Compound; Symmetry; System; Functional; Remark; Result; experiment
indium gallium selenide (In2GaSe3); P-3m1; -; r2SCAN; doubtful: it includes the strain energy of another functional's geometry; enthalpy of formation -0.49 eV atom⁻¹; -
Ag2Li3F5; I4/mmm; at 6 GPa; LDA; doubtful; electronic density of states near the Fermi level (within about 0.2 eV) 0.223 states/eV per atom; -
Zr-Sn compound Zr3Sn; Fm-3m; -; PW91; -; enthalpy of formation -0.21 eV atom⁻¹; -
HfZrTi2O8; C222; +1.5% biaxial strain in the (001) plane; PBE; -; "strain-induced change in total energy 3.288 meV atom⁻¹; average in-plane stress (tensile positive) 2.852 GPa"; -
Ba3Al2Si2; Immm; -1.5% biaxial strain in the (100) plane; PET-OMAD-S (machine-learned potential); -; atomic volume 29.5 Å^3/atom; unstrained Ba3Al2Si2 (Immm): volume 29.86 Å³/atom (diffraction)
hafnium tantalum nitride (HfTa2N3); P-3m1; -; LDA; doubtful: it includes the strain energy of another functional's geometry; enthalpy of formation -1.60 eV atom⁻¹; -
antimony trioxide; Fd-3m; -0.5% biaxial strain in the (001) plane; r²SCAN+D3(BJ); -; "ρ_calc 5.767 g/cm^3; mean distance to the closest neighbouring atom 1.987 Å; smallest first-neighbour distance of antimony 1.987 Å; largest Sb–ligand distance in the first coordination shell 1.988 Å; out-of-plane strain normal to (001) 0.314 %"; unstrained Sb2O3 (senarmontite, Fd-3m): density 5.5 g/cm³ (single crystal)
scandium gallium aluminum nitride (Sc3GaAlN5); R3m; -; PBE; -; "ρ_calc 4.756 g/cm^3; mean distance to the closest neighbouring atom 2.176 Å; a 3.116 Å; lattice constant c 37.56 Å; mean Ga-site bond distance (CN = 6) 2.164 Å"; -
Co-Hf-Zr-Ni compound Co4HfZrNi4; Cmmm; on the lattice of Co4HfZrSi4; PBEsol; -; "electronic density of states near the Fermi level (within about 0.2 eV) 1.076 states/eV per atom; degree of spin polarisation around E_F -55.94 %; largest atomic spin magnetic moment 1.334 μB"; -
tin hafnium oxide (SnHf3O8); Immm; on the lattice of SnGe3O8; LAK; -; electron effective mass m* 0.67 mₑ; -
Sb2STe2; -; free-standing 2D crystal; PBE0@PBE; -; E_vac − E_CBM 3.87 eV; -
HgZn2CdSe2Te2; Cmm2; -; HSE06@PBE; -; theoretical E_g 0.91 eV; -
MgZnO2; P3m1; +1.5% uniaxial strain along [0001]; rigid-ion Morse (force field); -; atomic volume 11.9 Å^3/atom; -
Al2PBi; R-3m; -; PBEsol; -; atomic volume 20.5 Å^3/atom; -
MgCdSn2O6; R3; -0.75% biaxial strain in the (10-10) plane; PBEsol; -; electron effective mass m* 0.23 mₑ; -
nickel vanadium nitride (Ni2V2N); P4/mmm; -; PBEsol; -; lowest zone-center optical phonon frequency (negative if imaginary) 76.52 cm^-1; -
Mg3Zn3SSe5; Cm; +0.75% biaxial strain in the (001) plane; LDA; -; electron effective mass m* 0.13 mₑ; -
GeSiN2O; Cm; -; SevenNet-0 (machine-learned potential); -; atomic volume 13.3 Å^3/atom; -
Ti-Mo compound TiMo7; C2/m; -2% uniaxial strain along [001]; PET-OMAD-S (machine-learned potential); -; "strain-induced change in total energy 3.628 meV atom⁻¹; uniaxial stress (tension positive) -4.044 GPa"; -
Al4TeSe2S; P3m1; -; PET-OMat-S+D3(BJ) (machine-learned potential); -; "C44 8.48 GPa; Poisson's ratio (Voigt–Reuss–Hill average) 0.247"; -
scandium indium nitride (Sc3InN4); C2/m; -; PBEsol; -; lowest zone-center optical phonon frequency (negative if imaginary) 135.3 cm^-1; -
lanthanum yttrium lutetium oxide (La2YLuO6); P3m1; -1.5% biaxial strain in the (0001) plane; MACE-MPA-0 (machine-learned potential); -; "strain-induced change in total energy 5.115 meV atom⁻¹; average in-plane stress (tensile positive) -3.744 GPa"; -
ZrSi2N4; Pm; +1% uniaxial strain along [100]; PBE0; -; theoretical E_g 3.97 eV; -
zirconium titanium nitride (Zr2TiN3); P-3m1; -1.5% biaxial strain in the (0001) plane; PBEsol; -; atomic volume 10.8 Å^3/atom; -
Ga3InSe3S; P3m1; -2.4% biaxial strain in the (0001) plane; PBE+D3(BJ); -; out-of-plane strain normal to (0001) 1.527 %; -
tantalum niobium nitride (TaNb4N5); C2/m; -; rSCAN; -; electronic density of states near the Fermi level (within about 0.2 eV) 0.339 states/eV per atom; -
GeHf2O6; C2; -; PBEsol; -; enthalpy of formation -2.83 eV atom⁻¹; -
NbScN2Br2; P-6m2; -; rSCAN; -; electronic density of states near the Fermi level (within about 0.2 eV) 0.780 states/eV per atom; -
2H-copper aluminum oxide; -; +1.2% biaxial strain in the (0001) plane; PBEsol+D3; -; atomic volume 10.0 Å^3/atom; unstrained CuAlO2 (P63/mmc): volume 9.99 Å³/atom (diffraction)
Sn3GeO8; Cmmm; +1% uniaxial strain along [010]; PBEsol; -; "hole effective mass (harmonic mean over directions) 1.422 mₑ; strain-induced change in total energy 1.089 meV atom⁻¹; uniaxial stress (tension positive) 3.463 GPa"; -
hexagonal Laves phase Al2Hf; -; -; r²SCAN+rVV10; -; electronic density of states near the Fermi level (within about 0.4 eV) 0.312 states/eV per atom; -
Al4NPAs2; P-42m; -; PET-OMat-S (machine-learned potential); without LO-TO splitting; ω_max(Γ) 476 cm^-1; -